DFT results

Substitutional titanium on the tantalum site in TaAu4 in C2/m (sublattice concentration 1/6) was studied in AM05, where its DOS within ~0.4 eV of EF equals 0.677 states/eV per atom. Within PBEsol, Lu5Si3 in P63/mcm is found to have a DOS within ~0.4 eV of EF of 0.549 states/eV per atom. Within HSE06, As substituting for Se (next to 3 Cd and 1 Zn) in Cd2ZnSe3 in P31m (1 in 18) is found to have a calculated largest gap near EF of 1.122 eV, a calculated HOMO-LUMO gap of 0.000 eV, a cell spin magnetic moment of 1 μ_B and a maximum local spin moment of 0.254 μ_B. In the lab, undoped Cd2ZnSe3 (alloy, P63mc) shows a band gap of 1.99 eV (295 K, photoluminescence). Within LDA, substitutional palladium on the platinum site in PtAu3 in P-6m2 (sublattice concentration 1/9) (remark: doubtful) is found to have a DOS within ~0.4 eV of EF of 0.428 states/eV per atom. Substitutional zinc on the indium site (site 2 of 2) in Sc4In3N7 in Immm (sublattice concentration 1/6) was studied in r2SCAN+SOC, where its calculated largest gap near EF equals 1.917 eV and its calculated HOMO-LUMO gap equals 0.000 eV. Within r2SCAN, a neutral bismuth-on-indium antisite defect (next to 4 Ag, 3 Bi and 8 In) in Ag2In3Bi in Fmm2 (36-site supercell) is found to have a mean outward relaxation of the nearest neighbours around the defect of 0.026 Å and a largest displacement magnitude among host-lattice atoms of 0.151 Å. A neutral gold-on-aluminum antisite defect in MnAu2Al in P63/mmc (32-site supercell) was studied in HSE06, where its DOS within ~0.4 eV of EF equals 0.223 states/eV per atom, its spin polarization P close to the Fermi level equals 2.93 % and its maximum local spin moment equals 4.571 μ_B. A neutral silicon self-interstitial in Sr2Rh2GeSi in P4mm (24-site supercell) was studied in r2SCAN, where its largest displacement magnitude among host-lattice atoms equals 0.169 Å. MgZn5S4Se2 in Cm was studied in r2SCAN, where its lattice parameter a equals 20.29 Å, its b-axis lattice constant equals 3.904 Å and its c lattice constant equals 6.403 Å. The (010) surface of alpha-OsP4 in P21/c (18.7 Å film) was studied in HSE06, where its calculated E_gap equals 1.04 eV. Measurements on bulk OsP4 (r, CdP4 type, P21/c) find a band gap of 0.4 eV (powder, 300 to 500 K, thermal gap, twice the resistivity activation energy, resistivity vs temperature). Within r2SCAN+rVV10, substitutional cadmium on the indium site in Mg8Ag2In in Imm2 (sublattice concentration 1/4) is found to have an energy of substitution of 0.11 eV. Within SevenNet-0 (machine-learned potential), Re substituting for In in Bi2Te3-type In2Te3 in R-3m (1 in 14) (remark: doubtful: it includes the strain energy of another functional's geometry) is found to have an energy of substitution of 0.63 eV. Within vdW-DF-C09, a (001) slab of Hf2Sn in I4/mmm (4.8 Å thin film) (remark: doubtful: it includes the strain energy of another functional's geometry) is found to have a γ_surf of 2.78 J m⁻². A thin (110)-oriented layer of Mg8La (~14 Å thick ({100} of the parent cubic lattice), outermost Mg replaced by Cd) was studied in BEEF-vdW, where its calculated E_gap equals 0.00 eV. A (100) slab of Cd5HgTe6 in C2 (20.7 Å thin film) was studied in HSE06, where its EA equals 4.05 eV. A (11-20) slab of Hf2ZrNbN3 in R3m (7.9 Å thin film) was studied in PBEsol, where its γ_surf equals 2.47 J m⁻². Ag2SnSb in P21/m was studied in PBEsol, where its DOS within ~0.4 eV of EF equals 0.379 states/eV per atom. Within EAM (force field), a (100) slab of Ti2Pt2Pd in P4/mbm (3.6 Å thin film) is found to have a γ_surf of 2.01 J m⁻². Within MGGAC, the (11-20) surface of InGaAlAs3 in P3m1 (10.3 Å film) is found to have an EA of 4.22 eV. Within r2SCAN+rVV10, a (101) slab of Hf4FeSi in P4/mcc (4.1 Å thin film) is found to have a WF of 3.82 eV. Within PBEsol, substitutional lead on the aluminum site in Ta3Al2C in P4132 (sublattice concentration 1/8) is found to have a calculated HOMO-LUMO gap of 0.000 eV. Within r2SCAN+D3(BJ)-ATM, substitutional zinc on the aluminum site (next to 4 As) in InAl3As3Sb in Pm (sublattice concentration 1/12) is found to have a calculated largest gap near EF of 1.200 eV and a calculated HOMO-LUMO gap of 0.000 eV. A thin (0001)-oriented layer of Ca2Mg4Zn (slab thickness of about 15 Å, indexed in the ordered cell, Mg atoms nearest the surface replaced with Ag) was studied in LDA (remark: doubtful), where its DOS within ~0.2 eV of EF equals 0.595 states/eV per atom. Ba2MnB2O6 in C2/m was studied in PBEsol (remark: not the ground state; doubtful), where its hole effective mass mh* harmonically averaged over directions equals 1.868 m_0.